Simulation summary

Formula	Space group	Case	measured	Functional	Remark	Result
MnPtSb	-	(110) film, about 11 Å thick, with Re for the outermost Mn	-	PBEsol	-	net spin moment 1.05 μ_B/atom
Hg2SeTe	Pmc21	(110) surface, 7.7 Å film	-	r2SCAN+D3(BJ)	-	conduction band minimum below the vacuum level 4.38 eV
Ni4Al2BiSb	Pm	-	-	LDA	-	near-Fermi-level density of states (DOS, window half-width ≈ 0.4 eV) 0.413 states/eV per atom; ΔH_mix relative to Ni2AlBi (Pmn21) and Ni2AlSb (Pmn21) 9.982 meV per atom
NbTaSb2	Imm2	(100) slab, 7.4 Å slab	-	PET-OMAD-S (machine-learned potential)	-	specific surface energy 1.82 J/m²
ZnMgK2F6	Fm-3m	neutral point defect Cu_i, simulation box of 30 atoms	-	PBE	-	largest host-atom relaxation distance 1.210 angstrom
α-MoNa2O4	-	neutral point defect V_Mo, 28-atom cell, chemical potentials of the pure elements	-	vdW-DF	doubtful: it includes the strain energy of another functional's geometry	formation energy E_f 15.96 eV
CrB4	Immm	(110) surface, 9.7 Å film	-	PBE	doubtful	near-Fermi-level density of states (DOS, window half-width ≈ 0.2 eV) 0.327 states/eV per atom
SnGe2N4	P2_1/m	-	-	PET-OMAD-S (machine-learned potential)	-	volume per atom 13.7 Å³ per atom
ScMgSe2I	I-4m2	(100) slab, 8.5 Å slab	-	rev-vdW-DF2	-	ionization potential 5.28 eV
CuSn3O4	P4mm	Li substituting for Cu, 1 in 4	-	rev-vdW-DF2	-	substitutional energy -2.48 eV
B4N2AsP	R3m	-	-	PBE	-	volume per atom 9.4 Å³ per atom
Cu2TiHfGe2	I4mm	-	-	PBE	-	near-Fermi-level density of states (DOS, window half-width ≈ 0.2 eV) 0.327 states/eV per atom
Y2HfZrO7	Imma	-	-	SevenNet-l3i5 (machine-learned potential)	-	volume per atom 13.4 Å³ per atom
AgZr2	I4/mmm	(001) slab, 6.0 Å slab	-	EAM (force field)	-	specific surface energy 1.95 J/m²
Zn6Cd2S6TeSe	Pm	-	-	PBE	doubtful: it includes the strain energy of another functional's geometry	E_form -0.66 eV/atom
IrO2	Pa-3	(110) surface, 6.9 Å film	-	r2SCAN	-	⟨dNN⟩ 1.931 angstrom; extent of the slab's atomic coordinates along the surface normal 6.478 angstrom; shortest interatomic distance 1.893 angstrom
VBrCl	Cm	neutral point defect Cl_Br, simulation box of 36 atoms	-	PBE+D3(BJ)	-	total magnetization of the cell 0.000 Bohr magnetons; highest spin moment of any atom 2.329 Bohr magnetons
CuSe	Pmmn	-	CuSe (α, P63/mmc): formation enthalpy -39.5 kJ/mol (298.15 K, direct synthesis calorimetry)	LDA	-	E_form -0.06 eV/atom
G-phase Al16Co7Zr6	-	neutral point defect V_Co (site 1 of 2), 29-atom cell, chemical potentials of the pure elements	-	SevenNet-0 (machine-learned potential)	-	formation energy E_f 1.44 eV
VPt3	Pm-3m	(111) surface, 13.6 Å film	-	r2SCAN	-	near-Fermi-level density of states (DOS, window half-width ≈ 0.2 eV) 0.995 states/eV per atom; spin polarization P close to the Fermi level 46.35 %; highest spin moment of any atom 1.837 Bohr magnetons
KO3Cl	Pnma	-	KO3Cl (P21/m): band gap 8.0 eV (reflection and photoemission yield spectra)	PBEsol	-	computed band gap 5.46 eV
SiC	P6_3/mmc	(11-20) slab, 7.1 Å slab	-	PBE	-	near-Fermi-level density of states (DOS, window half-width ≈ 0.4 eV) 0.200 states/eV per atom
Hg4MgS5	I-4m2	point defect P_S (site 2 of 3), 20% P-doped	-	PBEsol	-	lattice parameter a 4.073 angstrom; c-axis length 29.71 angstrom; mean distance between the dopant and its 4 nearest neighbours 2.494 angstrom; atomic volume change ΔΩ/Ω0 -0.941 %
NaH	Fm-3m	-	bulk modulus 19.4 GPa (powder, high-pressure X-ray diffraction)	PBEsol	-	B0 24 GPa